First-principles data

Crystal & Symmetry & observed & Theory & Result \\
\hline
ZnIn2Se2S2 & C2 & - & optB86b-vdW & net spin moment 0.00 μB/atom \\
GaCsO2 & I-42d & - & DFT-r2SCAN & ion-clamped dielectric constant 3.33; minimum optical phonon frequency at q = 0 66 cm⁻¹; maximum zone-center phonon frequency with LO-TO splitting 818 cm⁻¹ \\
BaCs4I6 & I4/mmm & - & r2SCAN+rVV10 & ρ 4.64 g/cm^3; E_hull (compound itself excluded from the hull) 59 meV/atom; cohesive energy of the solid 3.11 eV atom⁻¹ \\
BeOs2Si & P4/mmm & - & DFT-r2SCAN & transport spin polarization (negative if minority spins dominate) 0.0 %; minimum directional plasma frequency 8.43 eV; ħω_p (largest principal component) 8.96 eV; ρ × λ 5.6 10⁻¹⁶ Ω m²; ρ × λ (best axis) 5.4 10⁻¹⁶ Ω m²; ρλ along the worst axis 6.0 10⁻¹⁶ Ω m² \\
Pt4Pd4Mo & I4/mmm & - & DFT-r2SCAN & net spin moment 0.00 μB/atom \\
Bi2MgCa & P4/nmm & - & DFT-r2SCAN & ΔH_f -0.64 eV atom⁻¹ \\
Ga3Mn2Th & P6/mmm & - & DFT-r2SCAN & largest site-resolved magnetic moment 3.43 Bohr magnetons; saturation magnetization 0.72 T; absolute spin polarisation at the Fermi level 51 %; FM stabilisation energy against the most favourable competing order 32.3 meV per magnetic atom \\
KAs4O6Br & P6/mmm & volume = 17.86 Å³/atom (diffraction) & vdW-DF-cx & average volume per atom 17.9 Å³ per atom \\
ZnAc2O4 & I4/mmm & - & DFT-HSE06 & calculated direct band gap 4.32 eV \\
NiCdBr4 & R-3m & - & DFT-HSE06 & calculated direct band gap 3.63 eV \\
potassium perrhenate & C2/m & - & DFT-r2SCAN & ε_s 6.2 \\
lithium tetrafluoroaluminate & I-4 & - & r2SCAN+rVV10 & ΔH_f -3.52 eV atom⁻¹ \\